PBEsol+D3 gives LuSb2O4Cl (P4/mmm) (remark: doubtful: it includes the strain energy of another functional's geometry) a formation energy of -2.13 eV per atom.
HSE06 hybrid DFT predicts that Ru2Si3 (P-3m1) has a formation energy of -0.49 eV per atom.
DFT (PBEsol) predicts that TaYO4 (P2/c) (cell parameters taken from LaTaO4) has a theoretical lowest direct band-gap energy E_dir of 4.245 eV. Experimentally, unstrained TaYO4 (C2/c) has an optical gap of 5.0 eV (single crystal, absorption edge from Tauc plots of polarized transmittance).
BEEF-vdW gives Ti2HfGeC4 (P3m1) (remark: without LO-TO splitting) a highest-frequency Γ mode without LO–TO splitting of 690 1/cm.
r2SCAN-L gives Al2InNAs2 (Cm) an average volume per atom of 19.4 Å³ per atom.
HISS gives Sr6S5 (C2/m) (cell parameters taken from Ca6S5) a theoretical lowest direct band-gap energy E_dir of 0.561 eV.
HSE06 hybrid DFT gives Rh3V2Mg (P4/mmm) an average volume per atom of 13.9 Å³ per atom.
DFT-LDA predicts that Sn2CdCaO6 (Imm2) (remark: doubtful: it includes the strain energy of another functional's geometry) has a formation energy of -2.15 eV per atom.
r2SCAN meta-GGA gives AlB2-type TaB2 (P6/mmm) a frequency of the lowest Γ-point optical mode (negative values denote imaginary frequencies) of 404.5 1/cm.
optB88-vdW gives TiNbN (P31m) (cell parameters taken from NbVN) an average DOS within approximately ±0.2 eV of the Fermi level of 0.452 states/eV per atom.
mBEEF predicts that As2CuO4 (P4/ncc) (remark: not the ground state) has a theoretical E_gap of 0.66 eV.
r2SCAN meta-GGA predicts that WFeCa2O6 (Fm-3m) (remark: without LO-TO splitting) has a highest-frequency Γ mode without LO–TO splitting of 849 1/cm.
DFT (PBEsol) predicts that Au5Ta (P-62m) has a frequency of the lowest Γ-point optical mode (negative values denote imaginary frequencies) of 53.44 1/cm, a ρab (phonon-limited, 300 K) of 13.35 micro-ohm cm, a phonon resistivity ρph parallel to c at T = 300 K of 16.12 micro-ohm cm, a λep of 0.218 and an electron MFP at 300 K of 12.77 nm.
DFT (PBEsol) gives CdCa2Se2F2 (P-4m2) a CBM effective mass of 0.26 m_0.
PET-OMAD-S (machine-learned potential) predicts that Zn4Cd2S3Se3 (P3m1) has a formation energy of -0.65 eV per atom.
HSE06 hybrid DFT gives BaTe (Pm-3m) a theoretical E_gap of 1.48 eV.